DFT results

When Rb₄GeS₄ (space group P4̄3m) (-4.5% equibiaxial strain in (001)) is calculated with SevenNet-0 (machine-learned potential), the atomic volume is 32.6 Å³/atom.

When GaB2Sb3 (space group Cc) is calculated with SevenNet-l3i5+D3(BJ) (machine-learned potential), the atomic volume is 20.9 Å³/atom.

When Ti₃Ta₅C₄ (space group P3m1) (ε_[0001] = -0.5%, uniaxial) is calculated with PBE, the atomic volume is 13.5 Å³/atom.

When Cu12AlZnBi2 (space group P-6m2) (-0.8% uniaxial strain along [11-20]) is calculated with BLYP, the near-Fermi-level density of states (DOS, window half-width ≈ 0.4 eV) is 0.303 states/eV per atom.

We ran MACE-MPA-0 (machine-learned potential) on ordered Na₀.₅Li₀.₅NiO₂ (space group P2/m) (remark: without LO-TO splitting) and found that its highest phonon wavenumber at q = 0 (without LO–TO splitting) is 473 cm^-1.

When LaLuAl₂O₆ (space group R32) is calculated with PBE, the computed E_g (direct) is 4.962 eV.

When GaAl₂BN₄ (space group Pmm2) (under 2 GPa) is calculated with rev-vdW-DF2, the longest B–X distance (X = first-shell neighbor) is 1.473 Å and the relative volume variation is -6.241 %.

We ran PBEsol on CuAu-ordered In₀.₅Ga₀.₅P (space group P4̄m2) (ε_[110] = -0.75%, uniaxial) and found that its strain energy is 0.305 meV atom⁻¹ and its uniaxial stress (tension positive) is -0.534 GPa.

When CdZnSe2 (space group P3m1) (-3% uniaxial strain along [1-100], other dimensions held) is calculated with PBEsol, the avg. NN distance r_NN is 2.469 Å, the shortest Cd–X distance (X in the first shell) is 2.579 Å and the longest Cd–X distance (X = first-shell neighbor) is 2.603 Å.

We ran PBEsol on AlB₅N₆ (space group R3) and found that its computed E_g (direct) is 5.417 eV.

When AlTaO₄ (space group I4₁md) (+3% equibiaxial strain in (001)) is calculated with PBE, the unit-cell parameter a is 6.730 Å, the lattice parameter c is 5.862 Å, the crystal density is 6.802 g/cm3, the avg. NN distance r_NN is 1.928 Å, the shortest O–X distance (X in the first shell) is 1.915 Å and the longest O–X distance (X = first-shell neighbor) is 2.062 Å. Experimentally, unstrained AlTaO4 (alumotantite, Pbcn) has a density of 7.47 g/cm³.

When Ga₄Al₂P₃Sb₃ (space group P4̄m2) (uniaxial ε_[110] = +2.4%, ε_⊥ = 0) is calculated with GLLB-SC, the computed band gap is 0.57 eV.

We ran PBE on Ti3AlC2 (space group P63/mmc) and found that its near-Fermi-level density of states (DOS, window half-width ≈ 0.4 eV) is 0.331 states/eV per atom.

When Hf2ZrNbO8 (space group Pmm2) (+2% biaxial strain in the (001) plane) is calculated with PET-OMAD-S (machine-learned potential), the atomic volume is 11.1 Å³/atom.

We ran PET-OMAD-S (machine-learned potential) on YAl₃O₆ (space group C2/m) (-2.4% equibiaxial strain in (001)) and found that its atomic volume is 11.0 Å³/atom.

When Ni3AgAl4 (space group Cmmm) (+1.5% biaxial strain in the (001) plane) is calculated with CHGNet 0.3.0 (machine-learned potential), the strain energy is 2.089 meV atom⁻¹ and the ⟨σ_∥⟩ (tension positive) is 1.827 GPa.

We ran PET-MAD-S 1.6 (machine-learned potential) on Ga3PAsSb (space group P3m1) (remark: without LO-TO splitting) and found that its highest phonon wavenumber at q = 0 (without LO–TO splitting) is 343 cm^-1.

We ran WC on Ti₃ScN (space group Pm3̄m) (under 1.5 GPa) and found that its near-Fermi-level density of states (DOS, window half-width ≈ 0.2 eV) is 1.123 states/eV per atom.

We ran PBEsol on L12 NbRh₃ (under 7.5 GPa) and found that its bulk modulus B is 318 GPa.

We ran PBEsol on low cristobalite (SiO₂) (remark: without LO-TO splitting) and found that its highest phonon wavenumber at q = 0 (without LO–TO splitting) is 1184 cm^-1. Experimentally, it has a highest zone-centre phonon of 1196 cm⁻¹ (powder, infrared spectroscopy).

We ran r²SCAN on ordered Ba₀.₅Sr₀.₅PbO₃ (space group P4/mmm) and found that its E_form is -1.89 eV atom⁻¹.

When Sr₂MgReO₆ (space group Fm3̄m) (under 10 GPa) is calculated with PBE (remark: doubtful), the largest local spin magnetic moment μ_spin is 0.660 Bohr magnetons.

When CsSb₂Se₄ (space group P1̄) (+2% equibiaxial strain in (001)) is calculated with MACE-MPA-0+D3(BJ) (machine-learned potential), the strain energy is 2.268 meV atom⁻¹ and the ⟨σ_∥⟩ (tension positive) is 0.569 GPa.

We ran PBE on InCuAu₂Sn₂ (space group Immm) and found that its computed band gap is 0.00 eV.

When ScGaO₃ (space group R32) (under 8 GPa) is calculated with PET-OMAD-S (machine-learned potential), the atomic volume is 10.2 Å³/atom.

We ran HSE06@PBE on Ge₅Si (space group Imm2) (+0.75% equibiaxial strain in (001)) and found that its computed band gap is 0.81 eV.

We ran MACE-MPA-0 (machine-learned potential) on Ruddlesden-Popper Ba₃Zr₂S₇ (space group I4/mmm) and found that its atomic volume is 27.1 Å³/atom. Experiment gives it a volume of 26.55 Å³/atom (295 K, diffraction).

We ran rev-vdW-DF2 on TaMoS₃Se (space group P3m1) (+3% equibiaxial strain in (0001), other strain components zero) and found that its near-Fermi-level density of states (DOS, window half-width ≈ 0.2 eV) is 0.441 states/eV per atom, its strain energy is 26.34 meV atom⁻¹ and its ⟨σ_∥⟩ (tension positive) is 6.761 GPa.

When θ-TaN (+0.5% equibiaxial strain in (0001)) is calculated with PBEsol, the wavenumber of the lowest-lying optical phonon at the Brillouin zone centre (negative if imaginary) is 526.6 cm^-1.

We ran GFN1-xTB (tight binding) on CoNi₃Si₈ (space group C2/m) (-1% equibiaxial strain in (100)) and found that its strain energy is 1.254 meV atom⁻¹ and its ⟨σ_∥⟩ (tension positive) is -1.401 GPa.

When Li₂Mn₃GaO₈ (space group R3̄m) (under 12 GPa) is calculated with r²SCAN, the atomic volume is 9.0 Å³/atom.

We ran GFN1-xTB (tight binding) on In8N7As (space group Fmm2) (remark: without LO-TO splitting) and found that its highest phonon wavenumber at q = 0 (without LO–TO splitting) is 435 cm^-1.